First-principles data

compound	symmetry	method	remark	compression modulus [GPa]	measured
defect chalcopyrite ZnAl2Se4	-	GGA-PBE	-	38	bulk modulus 43.7 GPa (defect chalcopyrite, second-order Birch-Murnaghan fit, high-pressure X-ray diffraction)
ZnGeN2	R3m	PW91	-	147	-
In3AlAs4	Pmm2	PET-OMAD-S+D3(BJ) (machine-learned potential)	-	62	-
Ca2ZrSnO6	P4/mmm	MACE-MPA-0 (machine-learned potential)	-	154	-
Y2ZrO5	Pnma	MACE-MPA-0 (machine-learned potential)	-	115	-
CaSrNF	R3m	SevenNet-0 (machine-learned potential)	-	59	-
Hf2WMoSi8	Cmm2	PET-OMAD-S (machine-learned potential)	-	163	-
R8 Ge	-	PET-MAD-S 1.6 (machine-learned potential)	-	59	Ge (diamond, Fd-3m): bulk modulus 75.2 GPa (300 K)
B2NP	Cm	PBE+D3	-	186	-
ScGaO3	R3c	GGA-PBEsol	-	188	-
PtNiRu2	C2/m	PET-OMat-S (machine-learned potential)	-	261	-
L12 Fe3Pt	Pm-3m	GGA-PBE	-	174	-
PaN	P6_3mc	r²SCAN	-	136	-
Li4VH4	I4/m	PET-OMat-S (machine-learned potential)	not the ground state; doubtful: it relaxed to a cell whose proportions differ from the given one's by over 8%	38	-
ZrN	P6_3/mmc	MACE-MPA-0 (machine-learned potential)	-	226	ZrN (Fm-3m): bulk modulus 216 GPa (single crystal, from measured single-crystal elastic constants)
InBPAs	R3m	LDA	-	87	-
CaMgSn2	P4/mmm	PET-OMat-S (machine-learned potential)	-	38	-
PbSnCl4	R-3m	rev-vdW-DF2	-	19	-
In2AlSb3	P3m1	GGA-PBEsol	-	46	-
In2GaNAs2	Imm2	PET-MAD-S 1.6 (machine-learned potential)	-	79	-
wurtzite SiGe	P63mc	GGA-PBEsol	-	81	-
Al3AsSb2	P3m1	PET-MAD-S 1.6+D3(BJ) (machine-learned potential)	-	57	-
cubic perovskite CaTiO3	-	GGA-PBEsol	-	190	CaTiO3 (orthorhombic perovskite, Pnma): bulk modulus 170.9 GPa (single crystal, single-crystal XRD equation of state)
GaAlSb2	R3m	GGA-PBE	-	47	-